[DFT (LDA)] monoclinic Zr2PSeS (P2/m): density of states within about 0.4 eV of the Fermi energy = 0.334 states/eV per atom
[DFT-r2SCAN] monoclinic In3AlAs4 (Pm): average volume per atom = 27 A^3/atom
[MACE-MPA-0 (machine-learned potential)] rhombohedral Sc3In3BN7 (R3m): average volume per atom = 11 A^3/atom
[DFT-HSE06] cubic CoPdNi4 (F-43m) (remark: doubtful: the run may have ended in a false, metastable or unconverged electronic or spin state; without LO-TO splitting): highest phonon wavenumber at q = 0 (without LO–TO splitting) = 301 1/cm
[GFN1-xTB (tight binding)] trigonal In4P3As (P3m1), +0.8% uniaxial deformation along [0001] (remark: without LO-TO splitting): highest phonon wavenumber at q = 0 (without LO–TO splitting) = 343 1/cm
[PET-OMat-S (machine-learned potential)] PtSbTe (Pmn21): bulk elastic modulus = 90 GPa
[DFT-r2SCAN] Y2AsO2 (I4/mmm): bulk elastic modulus = 83 GPa
[DFT-PBEsol] hexagonal Lu2CN2O2 (P63/mmc): calculated band-gap energy = 3.7 eV
[PET-OMat-S (machine-learned potential)] trigonal CaZn2P2 (P-3m1), (0001) biaxial strain, ε = -1.5%: average lattice thermal conductivity at 300 K = 5.509 W m⁻¹ K⁻¹, in-plane (⊥ c) lattice thermal conductivity at 300 K = 6.113 W m⁻¹ K⁻¹, κ_ph ∥ c at 300 K = 4.302 W m⁻¹ K⁻¹, isotopically pure lattice thermal conductivity κ_pure at 300 K, averaged over x, y and z = 5.660 W m⁻¹ K⁻¹; vs measured: unstrained CaZn2P2 (P-3m1): thermal conductivity = 3.3 W/(m K) (295 K, experimental lattice thermal conductivity)
[PBE0] tetragonal LaTaO4 (I41/a): calculated band-gap energy = 7.1 eV
[HSE12s] Gd3GaO (Pm-3m) (remark: not the ground state): bulk elastic modulus = 80 GPa
[DFT (LDA)] tetragonal GaIn4P2As3 (I-4m2): lowest optical-branch frequency at the BZ center (negative for an imaginary mode) = 43.37 1/cm
[DFT (LDA)] rhombohedral MgCrH6 (R-3): calculated band-gap energy = 0.0 eV
[DFT-r2SCAN] monoclinic Ba2Ca2SiGeS8 (Pm): formation energy from the elements = -1.8 eV atom⁻¹
[DFT-r2SCAN] orthorhombic Ni4MnCu3 (Fmm2): density of states within about 0.4 eV of the Fermi energy = 0.754 states/eV per atom, spin polarization near the Fermi level = -55.87 %, highest zone-center phonon frequency of the computed cell = 285.7 1/cm, maximum spin magnetic moment on a single atom = 3.772 μB
[DFT-PBEsol] YFeOSe2 (C2/m): net magnetization = 0.2 μB per atom
[DFT (LDA)] hexagonal ZrNiGe (P63mc): density of states within about 0.2 eV of the Fermi energy = 0.261 states/eV per atom
[DFT-HSE06] Ti2TaC2 (C2/c): formation energy from the elements = -0.9 eV atom⁻¹
[DFT-r2SCAN] Ba2LaBiO6 (C2/m): average volume per atom = 17 A^3/atom
[DFT (LDA)] trigonal Ti3S2Se4 (P3m1), under biaxial strain of +1% in the (0001) plane, other dimensions fixed: density of states within about 0.2 eV of the Fermi energy = 0.321 states/eV per atom, strain energy = 1.828 meV per atom, mean in-plane stress σ_∥ (positive = tensile) = 1.605 GPa
[rVV10] TiWS2Te2 (P-6m2): average volume per atom = 23 A^3/atom
[PET-OMat-S (machine-learned potential)] tetragonal Ti4NiPd (P4/mmm): C44 = 78.10 GPa, Poisson's ratio (Hill) = 0.343, polycrystalline longitudinal sound velocity = 5.573 km s⁻¹, transverse elastic wave velocity in the polycrystal = 2.728 km s⁻¹, Debye temperature from elastic wave velocities = 366.5 K
[DFT-r2SCAN] BaAg2SiS4 (I222): calculated direct band gap = 1.678 eV; vs measured: BaAg2SiS4 (I-42m): smallest direct gap = 2.7 eV (powder, diffuse reflectance)
[HSE06+D3(BJ)] P (P-3m1) (remark: doubtful: it relaxed to a cell whose proportions differ from the given one's by over 8%): average volume per atom = 18 A^3/atom; vs measured: P (Cmce): volume = 19.03 Å³/atom (293 K, diffraction)